{"formula": "Sc4InN5", "sg": "C2/m, No. 12", "xc": "MACE-MPA-0+D3(BJ) (machine-learned potential)", "mean atomic volume [Å^3/atom]": 11.4}
{"formula": "Ga3AlP4", "sg": "P-4m2, No. 115", "case": "neutral antisite P on the Ga sublattice (P_Ga) (site 2 of 2), 32 atoms/cell", "xc": "DFT-r2SCAN", "remark": "doubtful", "net spin magnetic moment per cell [μB]": 0.222, "maximum site-projected spin moment [μB]": 0.029}
{"formula": "AlN", "sg": "F-43m, No. 216", "case": "(1 1 0) surface, slab thickness = 9.3 Å", "xc": "DFT-PBEsol", "remark": "doubtful: it includes the strain energy of another functional's geometry", "specific surface energy [J/m2]": 2.46}
{"formula": "Hf3ZrO8", "sg": "I-42m, No. 121", "case": "neutral H interstitial (H_i), 24 atoms/cell", "xc": "mBJ", "remark": "doubtful", "net spin magnetic moment per cell [μB]": 0.031, "maximum site-projected spin moment [μB]": 0.027}
{"formula": "In3Sb3SeTe5S3", "sg": "Cm, No. 8", "xc": "PBE+D3(BJ)", "mean separation ⟨d⟩ between tellurium and its 3 closest neighbors [angstrom]": 2.990, "mean separation ⟨d⟩ between sulfur and its 3 closest neighbors [angstrom]": 2.708}
{"formula": "L12 Cu3Pt", "case": "(1 1 1) surface, slab thickness = 8.5 Å", "xc": "DFT-PBE", "remark": "doubtful: the k-mesh, or the interpolation on it, may be too coarse", "WF [eV]": 4.97}
{"formula": "chalcopyrite CuInSe2", "sg": "I-42d, No. 122", "case": "(1 1 0) surface, slab thickness = 8.3 Å", "experiment": "CuInSe2 (I-42d): ionisation energy 5.65 eV (single crystal, (011) face, photoelectron spectroscopy)", "xc": "DFT-PBE", "IP [eV]": 5.00}
{"formula": "TaSi2C3", "sg": "P3m1, No. 156", "case": "neutral Si vacancy defect (Vac_Si) (site 2 of 4), 48 atoms/cell", "xc": "DFT-r2SCAN", "DOS near EF (about ±0.4 eV) [states/eV per atom]": 0.205}
{"formula": "Co", "sg": "Fm-3m", "case": "(111) surface, 14.2 Å film", "experiment": "Co (Fm-3m): mean surface energy 2.282 J/m² (high temperature, near melting point)", "xc": "RPBE", "specific surface energy [J/m2]": 1.90}
{"formula": "CoNiAl2", "sg": "P21, No. 4", "case": "(1 0 0) surface, slab thickness = 4.6 Å", "xc": "MEAM (force field)", "specific surface energy [J/m2]": 1.44}
{"formula": "SrTe", "case": "(110)-oriented slab, about 9 Å thick, with lead in place of the outermost strontium", "xc": "DFT-PBEsol", "conduction band minimum below the vacuum level [eV]": 4.32}
{"formula": "HfZrV2S8", "sg": "P1, No. 1", "xc": "DFT-PBEsol", "mean atomic volume [Å^3/atom]": 17.4}